DFT results

Formula; Space group; System; experiment; Theory; Remark; Result
tetragonal ZrSi4GeN8; I-4; -1.6% (001) biaxial strain; -; MACE-MPA-0 (machine-learned potential); -; V/N 11.0 Å³ per atom
Sc3InAlN5; R3m; -2% uniaxial strain along [1-100]; -; PBE; doubtful; average electron effective mass 0.46 m₀
nickel; -; -; saturation moment per atom = 0.61 μB (fcc, 0 K); SCAN; -; net magnetic moment μ 0.71 Bohr magnetons per atom
WC-type molybdenum mononitride; -; [1-100] axis strained uniaxially by -2%; unstrained MoN (P63mc): volume = 10.01 Å³/atom (diffraction); PBEsol; -; V/N 9.8 Å³ per atom
tetragonal SnSrTi2O6; P4mm; -; -; MACE-MPA-0 (machine-learned potential); doubtful: it relaxed to a cell whose proportions differ from the given one's by over 8%; lowest optical phonon frequency at Γ (imaginary shown as negative) -56.53 cm-1
orthorhombic Ca2ZrTiO6; Amm2; -; -; MACE-MPA-0 (machine-learned potential); -; formation energy from the elements -3.27 eV atom⁻¹
orthorhombic Sn2GeSiO8; Pmmm; [100] axis strained uniaxially by -1.6%; -; vdW-DF-C09; -; calculated band gap 0.79 eV
cubic LiIrSc2; Fm-3m; -; -; r2SCAN; without LO-TO splitting; highest optical phonon frequency at Γ 400 cm-1